DFT (r2SCAN) predicts that Hf3MoRe5 [P-3m1] has a formation energy of -0.37 eV per atom.

r2SCAN+rVV10 gives rhombohedral GaLaO3 [R-3c, no. 167] a formation energy of -3.04 eV per atom.

DFT (r2SCAN) predicts that AgAsTeO6 [R3, no. 146] has a formation energy of -0.96 eV per atom.

r2SCAN+rVV10 predicts that TcCr2Li4O7 [P-1, no. 2] has a largest atomic moment of 2.31 μB, a magnetisation of 0.00 T and a lead of parallel spins over the best other order of -107 meV per magnetic atom.

DFT (PBEsol) gives Rh2SrSb2 [P3221, no. 154] a density of 7.45 g/cm³ and a states at Fermi level of 0.084 per eV per atom.

hybrid DFT (HSE06) predicts that HgSrF2 [R-3m, no. 166] has a computed band gap of 3.07 eV.

DFT (r2SCAN) gives PdMnF5 [P-1, no. 2] a computed band gap of 0.65 eV.

DFT (r2SCAN) predicts that Mg2KPS [P3m1, no. 156] has a magnetic moment of 0.00 μB per atom.

r2SCAN+U predicts that Fe2ScF9 [P-3m1] has a largest atomic moment of 4.10 μB, a magnetisation of 0.00 T and a lead of parallel spins over the best other order of -85 meV per magnetic atom.

HSEsol gives MgNaAs [Pnma, no. 62] a computed least direct gap of 1.81 eV, a density of 3.18 g/cm³ and an energy above competing phases of -96 meV/atom.

hybrid DFT (HSE06) gives YCsS2 [R-3m, no. 166] a computed least direct gap of 3.71 eV.

HSEsol predicts that cubic SnK2Br6 [Fm-3m, no. 225] has a volume of 32.4 Å³ per atom.

hybrid DFT (HSE06) gives spinel Ga2CdO4 a computed least direct gap of 3.50 eV. Experiment gives it a band gap of 3.5 eV (powder, diffuse reflectance).

r2SCAN+U gives FeNaKSi4O10 [P-1, no. 2] a computed band gap of 2.65 eV.

DFT (r2SCAN) gives Mo2Rb3I9 [R3m, no. 160] a formation energy of -0.96 eV per atom.

r2SCAN+rVV10 predicts that NaH2IO5 [P-1, no. 2] has a formation energy of -0.84 eV per atom.

DFT (PBE) gives PtLu [Pm-3m, no. 221] a magnetic moment of 0.00 μB per atom.

DD-r2SCANH predicts that MgBeSiO4 [I-4] has an excess of the least direct gap over the band gap by DD-r2SCANH of 0.50 eV.

r2SCAN with independent particles and HSE06's gap, where absorption reaches 1 per μm predicts that Eu2SiO4 [C2/m, no. 12] (gap: HSE06, wavelength: 589, thickness: 500) has a photon energy at which absorption reaches 1 per μm of 2.33 eV.

DFT (PBE) predicts that SrNiSi3 [I4mm] has a magnetic moment of 0.00 μB per atom.

r2SCAN+rVV10 predicts that AlCsCl4 [P4/n, no. 85] has a density of 2.87 g/cm³, an energy above competing phases of -47 meV/atom and a cohesive energy of 3.77 eV/atom.

DFT (PBE) predicts that CrMnNaO4 [Imma, no. 74] has a volume of 11.1 Å³ per atom.

r2SCAN+U predicts that Ti2Zn2CuF14 [P21, no. 4] has a volume of 12.5 Å³ per atom.

r2SCAN+U gives FeBr3 [R-3, no. 148] a largest atomic moment of 4.01 μB, a magnetisation of 0.00 T and a lead of parallel spins over the best other order of -4 meV per magnetic atom. In the lab, it shows an ordered moment of 4.9 μB (single crystal, for Fe, 4.8 K, single-crystal neutron diffraction).

hybrid DFT (HSE06) gives Hf2BiNaO6 [Amm2, no. 38] a formation energy of -2.68 eV per atom.

DFT (PBE) gives Al4IrSrSi2 [P4/mmm, no. 123] a formation energy of -0.55 eV per atom.

r2SCAN+rVV10 gives GaZn2CuTe4 [I-4, no. 82] a density of 5.85 g/cm³, an energy above competing phases of 6 meV/atom and a cohesive energy of 2.99 eV/atom.

hybrid DFT (HSE06) predicts that CdBa2O2S [P63mc, no. 186] has a computed band gap of 3.41 eV.

r2SCAN+U gives Ba2CoGeO6 [C2] a largest atomic moment of 0.96 μB, a magnetisation of 0.00 T and a lead of parallel spins over the best other order of -6.1 meV per magnetic atom.

r2SCAN+U+rVV10 gives ZnMnWBr7 [C2221] a computed least direct gap of 3.53 eV.

hybrid DFT (HSE06) gives Be4ZnS5 [I-4m2, no. 119] a computed least direct gap of 4.02 eV, a density of 2.83 g/cm³ and an energy above competing phases of 25 meV/atom.

DFT (r2SCAN) gives TcTiSi [P-62m, no. 189] a computed band gap of 0.00 eV.